WMoN2 (space group P3m1), -1% biaxial strain in the (0001) plane by DFT (PBE) => a-axis lattice constant 2.833 angstrom, lattice constant c 11.59 angstrom, density 12.70 g/cm³, mean NN distance 2.158 angstrom, minimum first-shell distance around N 2.131 angstrom, longest N bond length in the first coordination shell 2.250 angstrom
rock-salt LaS (space group Fm-3m), at 6 GPa by DFT (PBEsol) => a-axis lattice constant 5.691 angstrom, density 6.160 g/cm³, mean NN distance 2.846 angstrom, minimum first-shell distance around La 2.846 angstrom, longest La bond length in the first coordination shell 2.846 angstrom, (V − V_0)/V_0 -5.701 %; vs experimental value: LaS (Fm-3m) at ambient pressure: density = 5.61 g/cm³ (x-ray); LaS (cubic, Fm-3m) at ambient pressure: a = 5.854 Å
Ti8Si7Ge (space group P2/m, no. 10), -1.2% uniaxial strain along [100] by DFT (PBE) => a-axis lattice constant 4.190 angstrom, lattice parameter b 7.352 angstrom, lattice constant c 7.657 angstrom, density 4.591 g/cm³, mean NN distance 2.640 angstrom, minimum first-shell distance around Si 2.624 angstrom
NbCrS4 (space group Cmmm, no. 65), +2% uniaxial strain along [001] by DFT (PBEsol) => a-axis lattice constant 7.985 angstrom, lattice parameter b 8.114 angstrom, lattice constant c 3.424 angstrom, density 4.089 g/cm³, mean NN distance 2.337 angstrom, minimum first-shell distance around Cr 2.300 angstrom
TiZrHf2O8 (space group I-42m, no. 121), -2% uniaxial strain along [110] by r2SCAN meta-GGA => a-axis lattice constant 5.012 angstrom, lattice constant c 10.41 angstrom, density 7.931 g/cm³, mean NN distance 1.970 angstrom, minimum first-shell distance around Ti 1.843 angstrom, longest Ti bond length in the first coordination shell 1.882 angstrom
NbHfCN (space group P4/mmm, no. 123) by r2SCAN meta-GGA => a-axis lattice constant 3.168 angstrom, lattice constant c 4.551 angstrom, density 10.81 g/cm³, mean NN distance 2.240 angstrom
V3Co2NiSi3 (space group P3m1) by DFT (PBE) => a-axis lattice constant 3.824 angstrom, lattice constant c 9.642 angstrom, density 5.624 g/cm³, mean NN distance 2.336 angstrom
Lu2SiO5 (space group P21/c, no. 14), -0.75% biaxial strain in the (001) plane by DFT (PBE) => a-axis lattice constant 9.056 angstrom, lattice parameter b 6.547 angstrom, lattice constant c 6.727 angstrom, density 7.735 g/cm³, mean NN distance 1.843 angstrom, minimum first-shell distance around Si 1.627 angstrom; vs experimental value: Lu2SiO5 (P21/c): a = 8.987, b = 6.706, c = 6.595 Å (X-ray diffraction, on the paper's own axes); unstrained Lu2SiO5 (C2/c): density = 7.4 g/cm³ (298 K, Ce-activated)
Si2CGe (space group R3m, no. 160) by DFT (PBE) => a-axis lattice constant 3.433 angstrom, lattice constant c 17.99 angstrom, density 3.822 g/cm³, mean NN distance 2.043 angstrom, minimum first-shell distance around Ge 2.293 angstrom, longest Ge bond length in the first coordination shell 2.396 angstrom
wolframite WNiO4, -2.4% uniaxial strain along [001] by r2SCAN meta-GGA => a-axis lattice constant 4.624 angstrom, lattice parameter b 5.704 angstrom, lattice constant c 4.801 angstrom, density 8.039 g/cm³, mean NN distance 1.875 angstrom, minimum first-shell distance around O 1.810 angstrom; vs experimental value: WNiO4 (monoclinic wolframite, P2/c): a = 4.599, c = 4.907 Å (diffraction, on the paper's own axes)
SrIn2SbP (space group P63mc), +1.5% uniaxial strain along [0001] by DFT (PBE) => a-axis lattice constant 4.371 angstrom, lattice constant c 18.90 angstrom, density 4.993 g/cm³, mean NN distance 2.870 angstrom, minimum first-shell distance around Sb 2.848 angstrom, longest Sb bond length in the first coordination shell 2.848 angstrom
Nb3MoRu5Co3 (space group Pmm2), -1% uniaxial strain along [001] by DFT (PBE) => a-axis lattice constant 3.765 angstrom, lattice parameter b 3.855 angstrom, lattice constant c 11.62 angstrom, density 10.40 g/cm³, mean NN distance 2.642 angstrom, minimum first-shell distance around Nb 2.567 angstrom
Mo2WNbS8 (space group Pmm2, no. 25), -1% uniaxial strain along [010] by rev-vdW-DF2 => a-axis lattice constant 3.213 angstrom, lattice parameter b 12.05 angstrom, lattice constant c 5.566 angstrom, density 5.587 g/cm³, mean NN distance 2.418 angstrom, minimum first-shell distance around Nb 2.442 angstrom
AlGaTi2 (space group Cmmm, no. 65), +0.75% biaxial strain in the (100) plane by DFT (PBEsol) => a-axis lattice constant 5.537 angstrom, lattice parameter b 8.015 angstrom, lattice constant c 2.820 angstrom, density 5.107 g/cm³, mean NN distance 2.769 angstrom, minimum first-shell distance around Ga 2.769 angstrom
InAsO4 (space group P3121), +0.8% biaxial strain in the (0001) plane by DFT (PBEsol) => a-axis lattice constant 5.096 angstrom, lattice constant c 12.11 angstrom, density 4.640 g/cm³, mean NN distance 1.773 angstrom, minimum first-shell distance around O 1.720 angstrom, longest O bond length in the first coordination shell 1.720 angstrom
Sn2GeSi (space group R3m, no. 160) by DFT (PBE) => a-axis lattice constant 4.311 angstrom, lattice constant c 21.67 angstrom, density 4.830 g/cm³, mean NN distance 2.617 angstrom
SiGe (space group P-6m2, no. 187), at 0.5 GPa by DFT (PBE) => a-axis lattice constant 3.943 angstrom, lattice constant c 13.03 angstrom, density 3.812 g/cm³, mean NN distance 2.417 angstrom, minimum first-shell distance around Si 2.388 angstrom, longest Si bond length in the first coordination shell 2.437 angstrom
FeNi (space group P-6m2, no. 187) by DFT (PBEsol) => a-axis lattice constant 2.473 angstrom, lattice constant c 4.061 angstrom, density 8.845 g/cm³, mean NN distance 2.473 angstrom; vs experimental value: FeNi (tetrataenite, P4/mmm): density = 8.275 g/cm³ (calculated from cell)
AlMn3Mg2Se8 (space group R-3m, no. 166) by DFT (PBEsol) => a-axis lattice constant 7.562 angstrom, lattice constant c 18.56 angstrom, density 4.727 g/cm³, mean NN distance 2.543 angstrom
AgCoMn2Sb2 (space group R3m, no. 160) by DFT (PBE) => a-axis lattice constant 4.294 angstrom, lattice constant c 21.58 angstrom, density 7.520 g/cm³, mean NN distance 2.538 angstrom, minimum first-shell distance around Ag 2.706 angstrom, longest Ag bond length in the first coordination shell 2.859 angstrom
Ni6GeSi (space group P4/mmm), +1% biaxial strain in the (001) plane by DFT (PBEsol) => a-axis lattice constant 3.529 angstrom, lattice constant c 6.915 angstrom, density 8.733 g/cm³, mean NN distance 2.453 angstrom, minimum first-shell distance around Si 2.439 angstrom, longest Si bond length in the first coordination shell 2.495 angstrom
ZrHfCN (space group R3m, no. 160), -2% biaxial strain in the (0001) plane by DFT (PBE) => a-axis lattice constant 3.204 angstrom, lattice constant c 16.24 angstrom, density 10.21 g/cm³, mean NN distance 2.278 angstrom, minimum first-shell distance around Hf 2.266 angstrom, longest Hf bond length in the first coordination shell 2.285 angstrom
CoNiSi4 (space group R-3m), -0.8% uniaxial strain along [0001] by DFT (PBE) => a-axis lattice constant 3.811 angstrom, lattice constant c 37.11 angstrom, density 4.910 g/cm³, mean NN distance 2.296 angstrom, minimum first-shell distance around Co 2.256 angstrom, longest Co bond length in the first coordination shell 2.341 angstrom
HfWO5 (space group Pmm2), -1% biaxial strain in the (001) plane by r2SCAN meta-GGA => a-axis lattice constant 3.808 angstrom, lattice parameter b 13.08 angstrom, lattice constant c 3.900 angstrom, density 7.564 g/cm³, mean NN distance 1.875 angstrom, minimum first-shell distance around O 1.759 angstrom
KCaZrTaO6 (space group F-43m), at 6 GPa by r2SCAN meta-GGA => a-axis lattice constant 8.037 angstrom, density 5.723 g/cm³, mean NN distance 2.149 angstrom, minimum first-shell distance around Ca 2.842 angstrom, longest Ca bond length in the first coordination shell 2.842 angstrom, (V − V_0)/V_0 -2.990 %
HfNa3F8 (space group Cmcm, no. 63), -1.5% biaxial strain in the (010) plane by DFT (PBE) => a-axis lattice constant 7.412 angstrom, lattice parameter b 14.49 angstrom, lattice constant c 7.005 angstrom, density 3.526 g/cm³, mean NN distance 2.079 angstrom, minimum first-shell distance around Hf 1.990 angstrom
CrGeTe2 (space group Pnnm, no. 58), -0.8% biaxial strain in the (001) plane by DFT (PBE) => a-axis lattice constant 6.745 angstrom, lattice parameter b 7.255 angstrom, lattice constant c 4.131 angstrom, density 6.240 g/cm³, mean NN distance 2.872 angstrom, minimum first-shell distance around Ge 2.912 angstrom
Sn6Mn6Y (space group P6/mmm, no. 191), +1.2% uniaxial strain along [0001] by DFT (PBE) => a-axis lattice constant 5.443 angstrom, lattice constant c 9.098 angstrom, density 8.045 g/cm³, mean NN distance 2.774 angstrom, minimum first-shell distance around Mn 2.721 angstrom, longest Mn bond length in the first coordination shell 2.827 angstrom; vs experimental value: unstrained Sn6Mn6Y (P6/mmm): a = 5.536, c = 9.015 Å (X-ray diffraction)
Sn2Si3 (space group C2/m, no. 12) by r2SCAN meta-GGA => a-axis lattice constant 21.39 angstrom, lattice parameter b 4.161 angstrom, lattice constant c 5.908 angstrom, density 4.220 g/cm³, mean NN distance 2.455 angstrom, ∠(a, c) of the conventional cell 105.7 °
Cr2Bi2Co2O9 (space group P21/c, no. 14) by PBE+U => a-axis lattice constant 6.115 angstrom, lattice parameter b 8.583 angstrom, lattice constant c 8.087 angstrom, ∠(a, c) of the conventional cell 90.40 °
TiSi2O6 (space group C222, no. 21), +2.4% biaxial strain in the (100) plane by DFT-LDA => a-axis lattice constant 4.995 angstrom, lattice parameter b 9.593 angstrom, lattice constant c 5.938 angstrom, density 2.335 g/cm³, mean NN distance 1.642 angstrom, minimum first-shell distance around O 1.613 angstrom
Si3C2Ge (space group P3m1) by r2SCAN meta-GGA => a-axis lattice constant 3.258 angstrom, lattice constant c 8.553 angstrom, density 3.822 g/cm³, mean NN distance 1.967 angstrom